Calculated properties

crystal; space group; case; theory; remark; result; expt.
ordered CuInS₀.₅Se₁.₅; C2; -; DFT (r2SCAN); -; "unit-cell parameter a 12.88 angstrom; unit cell dimension b 5.728 angstrom; unit-cell parameter c 5.734 angstrom; mass density 5.486 g cm⁻³; average nearest-neighbour interatomic distance 2.395 angstrom; conventional unit-cell parameter β 116.4 deg"; -
Cd₃HgZn₂Te₆ (cadmium mercury zinc telluride); Cm; +1% (100) biaxial strain; hybrid DFT (HSE06); -; "unit-cell parameter a 19.60 angstrom; unit cell dimension b 4.580 angstrom; unit-cell parameter c 9.170 angstrom; mass density 5.951 g cm⁻³; average nearest-neighbour interatomic distance 2.743 angstrom; minimum distance from Cd to its nearest neighbors 2.827 angstrom"; -
SnTe (tin telluride); R3̄m; +0.75% (0001) biaxial strain; r2SCAN+rVV10; -; "unit-cell parameter a 4.330 angstrom; unit-cell parameter c 24.95 angstrom; mass density 6.059 g cm⁻³; average nearest-neighbour interatomic distance 2.943 angstrom; minimum distance from Sn to its nearest neighbors 2.943 angstrom; first-shell Sn bond distance (max.) 2.943 angstrom"; unstrained SnTe (Fm-3m): density = 6.48 g/cm³
Co-Fe compound CoFe₄; C2/m; -; DFT-PBEsol; doubtful; "unit-cell parameter a 4.201 angstrom; unit cell dimension b 2.424 angstrom; unit-cell parameter c 10.05 angstrom; mass density 9.253 g cm⁻³; average nearest-neighbour interatomic distance 2.421 angstrom; average bond length from Fe to its 12 closest atoms 2.427 angstrom"; -
Li-Nb-Co-Al compound LiNbCoAl; F4̄3m; -; hybrid DFT (HSE06); -; "unit-cell parameter a 5.886 angstrom; mass density 6.052 g cm⁻³; average nearest-neighbour interatomic distance 2.548 angstrom; average bond length from Nb to its 8 closest atoms 2.548 angstrom"; -
Mo₂WSe₆ (molybdenum tungsten selenide); Cm; at p = 0.5 GPa; HSE06+D3; -; "unit-cell parameter a 5.648 angstrom; unit cell dimension b 9.782 angstrom; unit-cell parameter c 6.740 angstrom; mass density 7.890 g cm⁻³; average nearest-neighbour interatomic distance 2.506 angstrom; minimum distance from Se to its nearest neighbors 2.506 angstrom"; -
Rb2LiAlF6; P-3m1; -1% biaxial strain in the (11-20) plane; hybrid DFT (HSE06); -; "unit-cell parameter a 5.918 angstrom; unit-cell parameter c 4.904 angstrom; mass density 3.535 g cm⁻³; average nearest-neighbour interatomic distance 2.059 angstrom; minimum distance from Rb to its nearest neighbors 2.973 angstrom; first-shell Rb bond distance (max.) 3.675 angstrom"; -
ordered In₀.₂Ga₀.₈P₀.₂As₀.₈; R3m; -0.75% (0001) biaxial strain; hybrid DFT (HSE06); -; "unit-cell parameter a 4.014 angstrom; unit-cell parameter c 49.91 angstrom; mass density 5.182 g cm⁻³; average nearest-neighbour interatomic distance 2.445 angstrom; minimum distance from P to its nearest neighbors 2.371 angstrom; first-shell P bond distance (max.) 2.431 angstrom"; -
MgLaCo₂P₂ (magnesium lanthanum cobalt phosphide); P3̄m1; -; DFT-PBEsol; -; "unit-cell parameter a 3.972 angstrom; unit-cell parameter c 6.708 angstrom; mass density 6.213 g cm⁻³; average nearest-neighbour interatomic distance 2.418 angstrom"; -
Li₂TeIBr₅; Cm; uniaxial strain ∥ [100]: +1%; HSE06+D3; -; "unit-cell parameter a 6.956 angstrom; unit cell dimension b 11.80 angstrom; unit-cell parameter c 6.601 angstrom; mass density 4.098 g cm⁻³; average nearest-neighbour interatomic distance 2.671 angstrom; minimum distance from I to its nearest neighbors 2.843 angstrom"; -
TaPt₂SSe₅; P3m1; -; r2SCAN+D3(BJ); -; "unit-cell parameter a 3.614 angstrom; unit-cell parameter c 17.06 angstrom; mass density 8.588 g cm⁻³; average nearest-neighbour interatomic distance 2.513 angstrom; minimum distance from S to its nearest neighbors 2.411 angstrom; first-shell S bond distance (max.) 2.411 angstrom"; -
wurtzite ZnTe; -; uniaxial strain ∥ [0001]: +4.5%; DFT (r2SCAN); -; "unit-cell parameter a 4.277 angstrom; unit-cell parameter c 7.414 angstrom; mass density 5.456 g cm⁻³; average nearest-neighbour interatomic distance 2.658 angstrom; minimum distance from Te to its nearest neighbors 2.658 angstrom; first-shell Te bond distance (max.) 2.724 angstrom"; "unstrained ZnTe (cubic, F-43m): density = 5.67 g/cm³ (single crystal); unstrained ZnTe (hexagonal high-temperature form, P63mc): a = 4.31, c = 7.09 Å (high-temperature form, above 430 C)"
Sc₂SiTe; R3̄m; -; DFT (r2SCAN); -; "unit-cell parameter a 3.994 angstrom; unit-cell parameter c 20.13 angstrom; mass density 4.400 g cm⁻³; average nearest-neighbour interatomic distance 2.790 angstrom; average bond length from Si to its 6 closest atoms 2.724 angstrom"; -
LiZnP; F-43m; -; DFT (r2SCAN); -; "unit-cell parameter a 5.703 angstrom; mass density 3.700 g cm⁻³; average nearest-neighbour interatomic distance 2.469 angstrom; minimum distance from Li to its nearest neighbors 2.469 angstrom; first-shell Li bond distance (max.) 2.469 angstrom"; a = 5.756 Å (powder)
GaAl₂N₃ (gallium aluminum nitride); P6₃mc; -; DFT (r2SCAN); -; "unit-cell parameter a 3.132 angstrom; unit-cell parameter c 15.17 angstrom; mass density 4.271 g cm⁻³; average nearest-neighbour interatomic distance 1.900 angstrom; minimum distance from Al to its nearest neighbors 1.893 angstrom; first-shell Al bond distance (max.) 1.900 angstrom"; -
ordered Si₀.₅Sn₀.₅; P6₃mc; -; DFT-PBEsol; -; "unit-cell parameter a 4.225 angstrom; unit-cell parameter c 6.962 angstrom; mass density 4.530 g cm⁻³; average nearest-neighbour interatomic distance 2.592 angstrom; minimum distance from Si to its nearest neighbors 2.592 angstrom; first-shell Si bond distance (max.) 2.605 angstrom"; -
Ga₇As₄Sb₃; R3m; -; DFT (r2SCAN); -; "unit-cell parameter a 4.155 angstrom; unit-cell parameter c 71.24 angstrom; mass density 5.394 g cm⁻³; average nearest-neighbour interatomic distance 2.497 angstrom; minimum distance from As to its nearest neighbors 2.451 angstrom; first-shell As bond distance (max.) 2.519 angstrom"; -
ordered PbS₀.₅Se₀.₂₅Te₀.₂₅; P4mm; -; DFT (r2SCAN); -; "unit-cell parameter a 4.365 angstrom; unit-cell parameter c 12.58 angstrom; mass density 7.617 g cm⁻³; average nearest-neighbour interatomic distance 2.905 angstrom"; -
TlTeS; Cmcm; at p = 4.5 GPa; DFT-PBEsol; -; "unit-cell parameter a 4.061 angstrom; unit cell dimension b 12.31 angstrom; unit-cell parameter c 5.777 angstrom; mass density 8.370 g cm⁻³; average nearest-neighbour interatomic distance 2.756 angstrom; average distance from the Tl site to its 6 nearest neighbors 2.866 angstrom"; -
ordered Zr₀.₅Ti₁.₅CS; P3m1; -; DFT (r2SCAN); -; "unit-cell parameter a 3.264 angstrom; unit-cell parameter c 11.47 angstrom; mass density 5.066 g cm⁻³; average nearest-neighbour interatomic distance 2.276 angstrom"; -
RbScO₂ (rubidium scandium oxide); P6₃/mmc; uniaxial strain ∥ [11̄00]: -1%; DFT (r2SCAN); -; "unit-cell parameter a 3.228 angstrom; unit-cell parameter c 12.80 angstrom; mass density 4.639 g cm⁻³; average nearest-neighbour interatomic distance 2.317 angstrom; minimum distance from O to its nearest neighbors 2.148 angstrom; first-shell O bond distance (max.) 2.163 angstrom"; unstrained RbScO2 (β, P63/mmc): a = 3.25, c = 12.79 Å (X-ray diffraction)
ordered Zr₀.₅Ti₀.₅S₂Br₂; C2; -; r2SCAN+D3(BJ); -; "unit-cell parameter a 6.656 angstrom; unit cell dimension b 11.80 angstrom; unit-cell parameter c 6.926 angstrom; mass density 3.853 g cm⁻³; average nearest-neighbour interatomic distance 2.379 angstrom; conventional unit-cell parameter β 111.6 deg"; -
Ag-Cu compound Ag₂Cu; I4/mmm; -; DFT (r2SCAN); -; "unit-cell parameter a 2.820 angstrom; unit-cell parameter c 11.59 angstrom; mass density 10.06 g cm⁻³; average nearest-neighbour interatomic distance 2.701 angstrom"; -
Hf₂ZrSSe₅; Cm; +1% (001) biaxial strain; HSE06+D3; -; "unit-cell parameter a 6.521 angstrom; unit cell dimension b 11.29 angstrom; unit-cell parameter c 6.271 angstrom; mass density 6.297 g cm⁻³; average nearest-neighbour interatomic distance 2.611 angstrom; minimum distance from Hf to its nearest neighbors 2.535 angstrom"; -
CsSrH₂F; P4/mmm; +3% (001) biaxial strain; DFT (r2SCAN); -; "unit-cell parameter a 4.992 angstrom; unit-cell parameter c 4.731 angstrom; mass density 3.402 g cm⁻³; average nearest-neighbour interatomic distance 2.632 angstrom; minimum distance from F to its nearest neighbors 2.366 angstrom; first-shell F bond distance (max.) 2.366 angstrom"; -
Al₆P₅As; C222; at p = 3 GPa; DFT (r2SCAN); -; "unit-cell parameter a 5.448 angstrom; unit cell dimension b 16.34 angstrom; unit-cell parameter c 5.448 angstrom; mass density 2.683 g cm⁻³; average nearest-neighbour interatomic distance 2.352 angstrom; minimum distance from P to its nearest neighbors 2.346 angstrom"; -
Ba₂VO₄ (barium vanadium oxide); I4/mmm; -; DFT (r2SCAN); -; "unit-cell parameter a 4.033 angstrom; unit-cell parameter c 13.05 angstrom; mass density 6.095 g cm⁻³; average nearest-neighbour interatomic distance 2.160 angstrom"; -
AgAlSeTe; I2₁2₁2₁; -; DFT (r2SCAN); -; "unit-cell parameter a 6.109 angstrom; unit cell dimension b 6.304 angstrom; unit-cell parameter c 11.45 angstrom; mass density 5.144 g cm⁻³; average nearest-neighbour interatomic distance 2.538 angstrom"; -
Sr₂Mg₂PdPtSi₄; C222; -; DFT (r2SCAN); -; "unit-cell parameter a 6.020 angstrom; unit cell dimension b 10.81 angstrom; unit-cell parameter c 6.014 angstrom; mass density 5.412 g cm⁻³; average nearest-neighbour interatomic distance 2.643 angstrom; minimum distance from Mg to its nearest neighbors 2.598 angstrom"; -
In₅Ga₂P₅As₂; R3m; at p = 3 GPa; hybrid DFT (HSE06); -; "unit-cell parameter a 4.072 angstrom; unit-cell parameter c 70.07 angstrom; mass density 5.043 g cm⁻³; average nearest-neighbour interatomic distance 2.456 angstrom; minimum distance from P to its nearest neighbors 2.338 angstrom; first-shell P bond distance (max.) 2.529 angstrom"; -
CsNa2LaI6; R3; -; DFT (r2SCAN); -; "unit-cell parameter a 8.337 angstrom; unit-cell parameter c 22.80 angstrom; mass density 3.918 g cm⁻³; average nearest-neighbour interatomic distance 3.256 angstrom; average bond length from Na to its 6 closest atoms 3.252 angstrom"; -
LaTaO₄ (lanthanum tantalum oxide); I4₁/a; -; DFT (r2SCAN); -; "unit-cell parameter a 5.408 angstrom; unit-cell parameter c 11.61 angstrom; mass density 7.510 g cm⁻³; average nearest-neighbour interatomic distance 1.976 angstrom"; -